First-principles data

According to MACE-MPA-0 (machine-learned potential), NbVW2Ti4C8 (C2/m) has a volume of 10.2 Å³/atom.
According to DFT (PBEsol), CdIn₇Sn (Fmm2, No. 42) has a volume of 24.9 Å³/atom.
At the SevenNet-0 (machine-learned potential) level, Mn2Ga2Si (P-3m1) shows a volume of 14.1 Å³/atom.
According to DFT (PBEsol), TaNb₂Mo₅ (Fmmm, No. 69) has a volume of 16.1 Å³/atom.
When KTaO3 (Pm-3m) is measured, the volume is 12.69 Å³/atom (298 K, diffraction). At the SevenNet-l3i5 (machine-learned potential) level, cubic perovskite KTaO₃ shows a volume of 13.1 Å³/atom.
According to DFT (PBEsol), LaPt2Au2 (Immm) has a volume of 19.8 Å³/atom.
At the r2SCAN+D4 level, Sr₃In₂P₄ (Pnnm, No. 58) shows a volume of 26.7 Å³/atom.
According to DFT (PBEsol), InAl₅ (P4/mmm, No. 123) has a volume of 17.8 Å³/atom.
According to r2SCAN meta-GGA, ScNiAl₄ (P2₁/m, No. 11) has a volume of 16.0 Å³/atom.
At the DFT (PBEsol) level, Ag5ZnAs (P4/mmm) (remark: doubtful: it relaxed to a cell whose proportions differ from the given one's by over 8%) shows a volume of 17.5 Å³/atom.
According to DFT (PBEsol), PtCu₆ (R-3m, No. 166) has a volume of 12.0 Å³/atom.
At the DFT (PBEsol) level, Sr₅NbV₃O₁₅ (P3m1, No. 156) shows a volume of 12.0 Å³/atom.
According to DFT (PBEsol), Ir₄Co (I4/m, No. 87) has a volume of 13.4 Å³/atom.
In experiments on Mg2Si (Fm-3m), the volume is 21.34 Å³/atom (diffraction). According to DFT (PBEsol), Mg2Si (P4/nmm) has a volume of 19.7 Å³/atom.
At the DFT (PBEsol) level, Zr4Ta2Si5 (C2/m) shows a volume of 19.1 Å³/atom.
At the DFT (PBEsol) level, Cu2SiS3 (Imm2) shows a volume of 17.1 Å³/atom.
When CeCoGe3 (I4mm) is measured, the volume is 18.34 Å³/atom (diffraction). According to DFT (PBEsol), CeCoGe₃ (I4mm, No. 107) has a volume of 17.4 Å³/atom.
At the DFT (PBEsol) level, Mg2Cd2S3Se (Cm) shows a volume of 24.4 Å³/atom.
When Sb2Se2Te (R3m) is measured, the volume is 28.79 Å³/atom (diffraction). According to BEEF-vdW, Sb₂Se₂Te (C2/m, No. 12) has a volume of 31.7 Å³/atom.
When LaN (Fm-3m) is measured, the volume is 18.30 Å³/atom (diffraction). According to DFT (PBEsol), rock salt LaN (Fm-3m, No. 225) has a volume of 18.1 Å³/atom.
Experimentally, Rb2AgVSe4 (Fddd) has a volume of 30.71 Å³/atom (diffraction). According to SevenNet-0 (machine-learned potential), Rb2AgVSe4 (Fddd) has a volume of 32.8 Å³/atom.
At the PET-OMat-S (machine-learned potential) level, Fe5Ir (P4/mmm) shows a volume of 12.2 Å³/atom.
According to DFT (PBEsol), ScHfGe₄ (Amm2, No. 38) has a volume of 17.5 Å³/atom.
At the PET-OMAD-S (machine-learned potential) level, Hf₄Zr₃Ti₃Rh₂ (R-3m, No. 166) shows a volume of 19.0 Å³/atom.
According to r2SCAN meta-GGA, MnFe₃Sn₂F₁₂ (C2, No. 5) has a volume of 14.3 Å³/atom.
According to EAM (force field), Ta₃W₅ (P4/mmm, No. 123) has a volume of 16.5 Å³/atom.
According to OFR2, Mo₂WAl (P4/mmm, No. 123) has a volume of 15.3 Å³/atom.
At the vdW-DF3-opt2 level, GaBiO₄ (Cmmm, No. 65) shows a volume of 12.1 Å³/atom.
According to PET-OMAD-S (machine-learned potential), Cu₂SiTe₃ (Cc, No. 9) has a volume of 25.6 Å³/atom.
According to MACE-MPA-0 (machine-learned potential), Sn₆GaBi (P4/mmm, No. 123) has a volume of 27.1 Å³/atom.
According to r2SCAN meta-GGA, V₂Al₃ (Cmcm, No. 63) has a volume of 14.4 Å³/atom.
At the PET-OMat-S (machine-learned potential) level, Co₆HfGe₄ (P-6m2, No. 187) shows a volume of 13.0 Å³/atom.